Computed values

AgCuCdSnSeS3 [P1], -1.5% biaxial strain in the (010) plane; r2SCAN meta-GGA; softest optical mode frequency at q = 0 (negative if unstable) 41.28 cm^-1
tetragonal CdP2Si [I-42d, No. 122]; r2SCAN meta-GGA; softest optical mode frequency at q = 0 (negative if unstable) 69.69 cm^-1; directionally averaged lattice thermal conductivity κL at 300 K 13.37 W/m-K; κ_lat ⊥ c at 300 K 13.69 W/m-K; c-axis phonon thermal conductivity κph at T = 300 K 12.74 W/m-K; direction-averaged lattice contribution to the thermal conductivity at 300 K with every element isotopically pure 13.79 W/m-K [measured: thermal conductivity 13.6 W/(m K) (295 K)]